formula & symmetry & system & method & remark & result & experiment \\
\hline
BaSr3AsSbBr2 & No. 6 & - & PET-MAD-S 1.6 (machine-learned potential) & - & transverse speed of sound in a polycrystal 1.960 km/s; elastic Debye temperature 195.0 K & - \\
ordered HfGeSe0.75S0.25 & No. 107 & - & PBEsol & - & formation energy -1.05 eV per atom & - \\
In3AsS2 & No. 12 & - & PBEsol & - & volume 21.9 Å³ per atom & - \\
TaNi4 & No. 87 & - & r²SCAN & without LO-TO splitting & highest zone-center phonon frequency 250 cm⁻¹ & - \\
HfV2O4 & No. 141 & - & HSE03 & - & net magnetic moment 0.00 μB per atom & - \\
WMoNiAl & F-43m & - & HSE06 & - & calculated band gap 0.00 eV & - \\
Mo4Pt3Rh & No. 35 & - & HSE06 & doubtful: it includes the strain energy of another functional's geometry & formation energy -0.35 eV per atom & - \\
Sc4Ga3N7 & No. 160 & - & LDA & doubtful: it includes the strain energy of another functional's geometry & formation energy -1.50 eV per atom & - \\
Ba2MnZn2As2O2 & No. 139 & - & TM & - & net magnetic moment 0.54 μB per atom & - \\
TaSi2C3 & No. 156 & uniaxial strain ε = +1% along [0001] & SCAN & - & density of states within about 0.2 eV of the Fermi level 0.361 states/eV per atom & - \\
AlIn3N4 & Pm-3m & - & LDA & - & formation energy -0.24 eV per atom & - \\
ZrWNb2 & No. 225 & fixed ZrWMo2 cell & PBEsol & - & density of states within about 0.2 eV of the Fermi level 1.210 states/eV per atom; mean Fermi velocity 5.349 10⁵ m/s; Drude plasma energy (mean over directions) 8.582 eV; resistivity times mean free path, ρλ (mean over directions) 4.304 10⁻¹⁶ Ω m² & - \\
InAl6Sb7 & No. 160 & - & PBEsol & without LO-TO splitting & highest zone-center phonon frequency 325 cm⁻¹ & - \\
wurtzite InAs & - & - & vdW-DF2 & - & volume 32.5 Å³ per atom & InAs (F-43m): volume = 27.79 Å³/atom (diffraction) \\
BaAgZn2Ga & No. 44 & at p = 2 GPa & PBEsol & - & volume 21.1 Å³ per atom & - \\
ScSi2 & P6/mmm & - & PBEsol & - & density 3.397 g/cm³; mean distance to the nearest neighbour 2.514 Å; lattice constant a 4.004 Å; lattice constant c 3.560 Å; mean distance from the Sc site to its 12 nearest neighbours 2.918 Å & a = 3.66, c = 3.87 Å (diffraction) \\